Simulation summary

| compound | space group | case | experiment | theory | remark | result |
|---|---|---|---|---|---|---|
| germanium selenide (GeSe) | - | nanosheet, biaxially strained in plane by +0.75% | - | PET-OMat-S (machine-learned potential) | without LO-TO splitting | maximum zone-center phonon frequency (no LO-TO splitting) 233 1/cm |
| indium bismuthide (InBi) | Pm-3m | - | - | PET-OMat-S (machine-learned potential) | - | relative energy vs. the F-43m polymorph 58.99 meV per atom |
| trirutile-type magnesium tantalate | - | under 12 GPa | - | revPBE | - | hole effective mass (harmonic mean over directions) 1.808 m₀ |
| Al7InN4P4 | Cm | (010) in-plane biaxial strain of +2% | - | DFT-LDA | - | cell volume per atom 15.4 A^3/atom |
| Mo4AlC3 | P63/mmc | under uniaxial strain of +1.5% in the [11-20] direction | - | r2SCAN meta-GGA | - | cell volume per atom 12.2 A^3/atom |
| WAs | P63mc | - | - | DFT (PBEsol) | - | enthalpy of formation 0.41 eV per atom |
| Ga2Al2AsSb3 | Pm | - | - | DFT (PBEsol) | - | theoretical bandgap 0.00 eV |
| GeSi2O6 | C222 | under 3 GPa | - | DFT (PBEsol) | - | maximum first-shell bond length around germanium 1.725 Å; ΔV/V -2.513 % |
| HfVO4 | P-421m | (001) in-plane biaxial strain of -1% | - | DFT (PBEsol) | - | out-of-plane strain normal to (001) 0.702 % |
| NaMgVO4 | Cmcm | - | - | DFT (PBEsol) | - | enthalpy of formation -2.44 eV per atom |
| ZrNiAl | P-62m | -3% biaxial strain in the (0001) plane | unstrained ZrNiAl (P-62m): a = 6.915 Å (X-ray diffraction) | DFT (PBEsol) | - | a-axis lattice constant 6.610 Å; c-axis lattice parameter 3.686 Å; ρ 6.319 g/cc; average distance from each atom to its closest neighbor 2.561 Å; smallest first-neighbour distance of nickel 2.455 Å; maximum first-shell bond length around nickel 2.713 Å |
| Sc3InGaN5 | I4mm | -0.5% uniaxial strain along [001] | - | DFT (PBE) | - | strain energy 0.215 meV per atom; uniaxial stress σ (positive in tension) -1.186 GPa |
| Al5InSb4As2 | Cm | - | - | DFT-LDA | - | average electron effective mass 0.14 m₀ |
| titanium monosilicide (TiSi) | Cmmm | (001) in-plane biaxial strain of -1.5% | unstrained TiSi (Pnma): band gap 0 eV (metallic, no gap) | DFT (PBE) | - | theoretical bandgap 0.00 eV |
| FeCoB | Ima2 | - | - | DFT-LDA | - | net magnetization 0.88 μ_B/atom |
| RuCuAl4 | Cmmm | - | - | DFT (PBEsol) | without LO-TO splitting | maximum zone-center phonon frequency (no LO-TO splitting) 426 1/cm |